{"formula": "Sn3Ta2Te10", "sg": "P-3m1", "xc": "r2SCAN+D3(BJ)", "enthalpy of formation [eV atom⁻¹]": -0.19}
{"formula": "Pb3GeS3Se", "sg": "R3m", "case": "on the lattice of Pb3SnS3Se", "xc": "DFT-PBEsol", "m_e* [m_0]": 0.16}
{"formula": "C5H12N2S", "sg": "P2_1/c", "case": "at 1 GPa", "xc": "rVV10", "remark": "doubtful: two programs disagree under rVV10", "hole eff. mass (directional harmonic avg.) [m_0]": 3.044}
{"formula": "Ni2Ag2In5Bi", "sg": "P3m1", "xc": "DFT-r2SCAN", "average volume per atom [A^3/atom]": 21.2}
{"formula": "Zn2SbTi3O8", "sg": "R-3m", "case": "on the lattice of Zn2SbNi3O8", "xc": "DFT-PBEsol", "compression modulus [GPa]": 233}
{"formula": "Hf2MoO8Ti", "sg": "C2/m", "xc": "DFT-PBEsol", "magnetization M [μ_B/atom]": 0.17}
{"formula": "ordered Cd0.75Zn0.25S", "sg": "R-3m", "xc": "PET-MAD-S 1.6 (machine-learned potential)", "enthalpy of formation [eV atom⁻¹]": -0.73}
{"formula": "C2F6Zn", "sg": "P21/c", "case": "at 2 GPa", "xc": "r2SCAN+rVV10", "calculated minimum direct band gap [eV]": 5.294}
{"formula": "β-PbO", "sg": "Pbcm", "case": "-0.8% uniaxial strain along [001]", "xc": "HSE06+D3", "calculated VBM–CBM gap [eV]": 3.07, "observed": "unstrained PbO (Pbcm): band gap = 2.7 eV (at an unstated temperature)"}
{"formula": "Hg2CuTi-type CuMn2Si", "xc": "DFT-HSE06", "remark": "doubtful", "calculated VBM–CBM gap [eV]": 0.00}
{"formula": "RbZn2I5", "sg": "C2", "xc": "SevenNet-l3i5 (machine-learned potential)", "frequency of the lowest Γ-point optical mode (negative values denote imaginary frequencies) [cm-1]": 17.20}
{"formula": "Al7As6InP2", "sg": "Pm", "xc": "DFT-r2SCAN", "average volume per atom [A^3/atom]": 22.9}
{"formula": "Br2ClHTl4", "sg": "P2/m", "xc": "DFT-r2SCAN", "enthalpy of formation [eV atom⁻¹]": -0.68}
{"formula": "Ag2CaGa4Y", "sg": "Amm2", "case": "-4.5% axial strain in the [100] direction", "xc": "LAK", "DOS within ~0.2 eV of E_F [states/eV per atom]": 0.270}
{"formula": "Co4PtPd2Ni3", "sg": "P4mm", "xc": "MACE-MPA-0 (machine-learned potential)", "compression modulus [GPa]": 200}
{"formula": "SiGe", "sg": "P4322", "xc": "GFN1-xTB (tight binding)", "average volume per atom [A^3/atom]": 23.1}
{"formula": "MgMn3SeTe3", "sg": "Amm2", "case": "using the MgZn3SeTe3 cell parameters", "xc": "DFT-PBEsol", "magnetization M [μ_B/atom]": 1.85}
{"formula": "Ca2RuO4", "sg": "Cmce", "case": "at 12 GPa", "xc": "DFT-r2SCAN", "calculated VBM–CBM gap [eV]": 0.00}
{"formula": "PbSSrTe", "sg": "R3m", "xc": "MS1", "m_e* [m_0]": 0.24}
{"formula": "Ba2CuH6", "sg": "I4/mmm", "xc": "DFT (LDA)", "DOS within ~0.2 eV of E_F [states/eV per atom]": 0.148}
{"formula": "MgSc3S", "sg": "Cmcm", "xc": "TM", "remark": "doubtful: it includes the strain energy of another functional's geometry", "enthalpy of formation [eV atom⁻¹]": -0.79}
{"formula": "Co2Fe2Pd", "sg": "C2/m", "xc": "DFT-PBEsol", "magnetization M [μ_B/atom]": 1.82}
{"formula": "GaI3Na2", "sg": "C2/c", "xc": "DFT (LDA)", "calculated VBM–CBM gap [eV]": 2.58}
{"formula": "AlAsB5N5", "sg": "P-6m2", "xc": "r2SCAN+D3(BJ)", "reflectance R at λ = 589 nm [%]": 18.21, "index of refraction at 589 nm": 2.363, "extinction coefficient k at 589 nm": 0.496, "index of refraction at 193 nm": 1.753, "extinction coefficient k at 193 nm": 0.657}